Calculations on hexagonal ScY2AlO6 (P-6m2) with PBE yield a mean atomic volume of 12.9 A^3/atom.

Calculations on rhombohedral YInN2 (R-3m) (at 3 GPa) with PET-MAD-S 1.6+D3(BJ) (machine-learned potential) yield a mean atomic volume of 13.1 A^3/atom.

Calculations on NaCuS (P4/nmm) (+1% biaxial strain in the (001) plane) with r2SCAN (remark: without LO-TO splitting) yield an ω_max(Γ) of 267 cm-1.

Calculations on orthorhombic RuCS (Pmn21) (-1.2% biaxial strain in the (100) plane) with PBE yield a theoretical E_gap of 0.00 eV.

With LDA, we obtain for defect chalcopyrite cadmium selenogallate (I-4) (-1% biaxial strain in the (001) plane) an electron effective mass of 0.13 m0. In experiments on unstrained CdGa2Se4 (I-4), the electron mass is 0.14 m_e (single crystal, 13 K, analysis of measured exciton spectra).

With PET-OMat-S (machine-learned potential), we obtain for orthorhombic Fe7Co (Cmmm) a mean atomic volume of 11.4 A^3/atom.

Calculations on Cu2AlN2I (I-4m2) with BLYP yield an enthalpy of formation of -0.05 eV/atom.

With rSCAN, we obtain for a free-standing 2D crystal of HfZrSe4 (+1% biaxial strain in its plane) (remark: doubtful) an electron effective mass of 0.34 m0.

With MACE-MPA-0 (machine-learned potential), we obtain for GaAl2AsSb2 (Imm2) (at 1.5 GPa) (remark: without LO-TO splitting) an ω_max(Γ) of 330 cm-1.

With PBE+D4, we obtain for cubic trisilicon tetranitride (remark: doubtful: it includes the strain energy of another functional's geometry) an enthalpy of formation of -1.15 eV/atom. Experiment gives it a formation enthalpy of -776 kJ/mol (powder, oxide melt drop solution calorimetry).

With PBE, we obtain for a free-standing 2D crystal of WMoO6 (+0.8% biaxial strain in its plane) (remark: doubtful) an electron affinity (EA) of 6.80 eV.

With PBEsol, we obtain for rhombohedral HgZnSSe (R3m) (-1.5% biaxial strain in the (0001) plane) a lattice constant a of 4.008 Å, a cell parameter along the c axis of 20.21 Å, a density ρ of 6.680 g/cm3, a mean NN distance of 2.393 Å, a minimum first-shell coordination distance d_min of Se of 2.449 Å and a longest Se–X distance (X = first-shell neighbor) of 2.618 Å.

Calculations on a sheet of SnBiSbTe4 (-3% biaxial strain in its plane) with PW91 yield an electron effective mass of 0.11 m0.

Calculations on hexagonal HfMoN2 (P-6m2) with LDA yield a D(E) averaged from about 0.2 eV below to about 0.2 eV above E_F of 0.288 states/eV per atom and a ⟨v_F⟩ of 2.580 10⁵ m/s.

Calculations on orthorhombic WMoN2 (Pmm2) (+1.5% uniaxial strain along [010]) with r2SCAN yield a mean atomic volume of 10.3 A^3/atom.

Calculations on a sheet of ScSbSeTe2 with HSE06 yield a theoretical E_gap of 1.46 eV.